With HSE, we obtain for MgFe2O4 [Imma] a bulk elastic modulus of 186 GPa. In experiments on MgFe2O4 (spinel, Fd-3m), the bulk modulus is 170.5 GPa (300 K, powder XRD equation of state).
Calculations on smithsonite (zinc carbonate) [R$\bar{3}$c] with PBE0 yield a bulk elastic modulus of 129 GPa. In experiments on it, the bulk modulus is 124 GPa (compression equation of state).
With SCAN, we obtain for CdSiP2 [I-42d] a bulk elastic modulus of 85 GPa. In the lab, it shows a bulk modulus of 97 GPa (chalcopyrite).
With r²SCAN+D3, under hydrostatic pressure, we obtain for terbium orthophosphate (TbPO$_{4}$) [I4$_{1}$/amd] a bulk elastic modulus of 155 GPa.
Calculations on W5B21 [P63/m] with HSEsol yield a bulk elastic modulus of 311 GPa.
With BLYP, we obtain for yttrium iron garnet (YIG) a bulk elastic modulus of 137 GPa. In the lab, it shows a bulk modulus of 161.5 GPa (garnet, single crystal, 296 K, from single-crystal stiffnesses).
Calculations on CaCu5-type LaNi5 [P6/mmm] with vdW-DF3-opt2 yield a bulk elastic modulus of 146 GPa. When it is measured, the bulk modulus is 137.4 GPa (ultrasound).
Calculations on eitelite C$_{2}$MgNa$_{2}$O$_{6}$ with revTPSS, Reuss's bound, as under hydrostatic pressure yield a bulk elastic modulus of 62 GPa. When it is measured, the bulk modulus is 68.6 GPa (single crystal, synchrotron single-crystal XRD in a diamond-anvil cell).